DFT results

formula  space group  measured  functional  remark  result
tetragonal Ga1 Na1 Te2  #140  -  a fit to the RPA's screening (on r²SCAN's bands)  -  screening wave vector 1.12 Å⁻¹
orthorhombic Mn1 O4 Pd3  #65  -  r²SCAN+U  -  net spin moment 0.00 Bohr magnetons per atom
monoclinic ordered Na0.5Li0.5Si  #15  -  DD-r²SCANH  -  energy by which the lowest direct gap exceeds the band gap with the DD-r2SCANH functional 0.21 eV
Fe3GaO6  Pc  -  DFT (r2SCAN)  -  maximum altermagnetic spin splitting 0.19 eV; average altermagnetic (AM) splitting of opposite-spin bands 0.043 eV; energy by which the lowest altermagnetic ordering is favored over its best non-AM competitor 20.7 meV per magnetic atom
K2CoAs2  Cmcm  -  r²SCAN+rVV10  the magnetic order is undecided  net spin moment 0.38 Bohr magnetons per atom
orthorhombic Ag1 Br2 Cs1  #63  volume 33.86 Å³/atom (diffraction)  DFT (r2SCAN)  -  cell volume per atom 34.4 Å³ per atom
Rb2NaAgTe2  P-4m2  -  DFT-PBE  -  density 4.34 g/cc; decomposition energy ΔEd (compound minus competing phases) 0 meV per atom; E_coh 2.48 eV per atom
triclinic Cl2 O11 Ti3 W2  #2  -  r²SCAN+rVV10  -  formation energy from the elements -2.67 eV per atom